First-principles data

| Crystal | Symmetry | Case | Theory | Remark | Result | experimental value |
|---|---|---|---|---|---|---|
| PbSnAu₆Rb₂ | #160 | - | GGA-PBEsol | - | DOS near EF (about ±0.2 eV) 0.203 states/eV per atom | - |
| Ba₃SSe₂ | #71 | - | vdW-DF-C09 | doubtful: it includes the strain energy of another functional's geometry | formation enthalpy -2.3 eV/atom | - |
| Al₆PSb₅ | #47 | at 6 GPa | DFT-LDA | - | DOS near EF (about ±0.4 eV) 0.458 states/eV per atom | - |
| ZrPbO₃ | #38 | +1.5% uniaxial strain along [001] | r2SCAN+SOC | - | orientationally averaged effective hole mass (harmonic average) 0.624 m_0; strain energy 1.381 meV per atom; tension-positive uniaxial stress 1.995 GPa | - |
| NiBa₂Ge₂O₇ | #113 | - | HSE | - | calculated electronic band gap 3.5 eV | - |
| AlCoMg₂ | #194 | - | GGA-PBEsol | - | elastic modulus C33 89.81 GPa; elastic modulus C44 48.31 GPa; polycrystalline Poisson's ratio ν (Hill average) 0.292; polycrystalline longitudinal sound velocity 6.107 km/s; speed of sound (shear waves, polycrystal) 3.310 km/s; elastic Debye temperature θD 433.0 K | - |
| ZrBaN₂ | #166 | - | HSE | - | elastic modulus C44 79.14 GPa; polycrystalline Poisson's ratio ν (Hill average) 0.236; polycrystalline longitudinal sound velocity 6.452 km/s; speed of sound (shear waves, polycrystal) 3.792 km/s; elastic Debye temperature θD 499.6 K | - |
| AlCdPdHf | #216 | - | MACE-MPA-0 (machine-learned potential) | without LO-TO splitting | ω_max(Γ) 220 cm^-1 | - |
| O1-NiO2 | P-3m1 | +2.25% shear strain between [11-20] and [1-100] | DFT-LDA | doubtful | orientationally averaged effective hole mass (harmonic average) 2.801 m_0 | - |
| Ag2SbAsSe4 | Imma | - | N12 | - | DOS near EF (about ±0.4 eV) 0.163 states/eV per atom | - |
| SnCd₂Se₃S | #9 | - | PET-OMAD-S (machine-learned potential) | - | polycrystalline shear modulus in the Voigt-Reuss-Hill approximation 11.88 GPa; E_Hill 30.84 GPa; highest Γ-point phonon frequency of the simulation cell 326.2 cm^-1; total energy with respect to the P1-ordered phase 67.92 meV per atom; polycrystalline Poisson's ratio ν (Hill average) 0.298; polycrystalline longitudinal sound velocity 2.795 km/s | - |
| TaVMg₂N₄ | #10 | - | GGA-PBEsol | - | DOS near EF (about ±0.4 eV) 0.411 states/eV per atom; largest single-site spin moment (m_max) 0.853 Bohr magnetons | - |
| HgCdSeTe | #25 | +3% biaxial strain in the (010) plane | vdW-DF2 | - | volume per atom 38 Å^3/atom | - |
| Zn₃PdBa | #221 | - | MACE-MPA-0 (machine-learned potential) | without LO-TO splitting | ω_max(Γ) 237 cm^-1 | - |
| C₃H₁₂GaN | #160 | at 8 GPa | vdW-DF3-opt1 | - | volume per atom 7 Å^3/atom | C3H12GaN (R3m) at ambient pressure: volume 9.78 Å³/atom (150 K, diffraction) |
| Zn₃CdSe₂Te₂ | #25 | - | PET-OMat-S+D3(BJ) (machine-learned potential) | without LO-TO splitting | ω_max(Γ) 211 cm^-1 | - |
| Ga₄As₃Sb | #115 | on the lattice of In4As3Sb | GGA-PBEsol | - | bulk modulus B 22 GPa | - |
| VB₄ | #71 | - | HISS | - | lowest optical-branch frequency at the BZ center (negative for an imaginary mode) 437.0 cm^-1 | - |
| InAgSe₂ | #84 | +1% uniaxial strain along [100], other dimensions held | r²SCAN | - | electron effective mass 0.41 m_0 | - |
| NbPt2Al3 | P4/mmm | - | GGA-PBEsol | - | volume per atom 15 Å^3/atom | - |
| ThCr2Si2-type Pd₂BaAs₂ | - | at 1.5 GPa | r²SCAN | - | calculated electronic band gap 0.0 eV | Pd2BaAs2 (I4/mmm) at ambient pressure: band gap 0 eV (a metal, no gap) |
| rock-salt GaTe | - | - | PET-OMat-S (machine-learned potential) | - | volume per atom 26 Å^3/atom | GaTe (C2/m): volume 29.94 Å³/atom (diffraction) |
| RuAl2 | I4/mmm | - | GGA-PBEsol | - | volume per atom 14 Å^3/atom | - |
| GaAlZnCoSc₄ | #160 | - | rev-vdW-DF2 | - | net spin moment 0.1 μB/atom | - |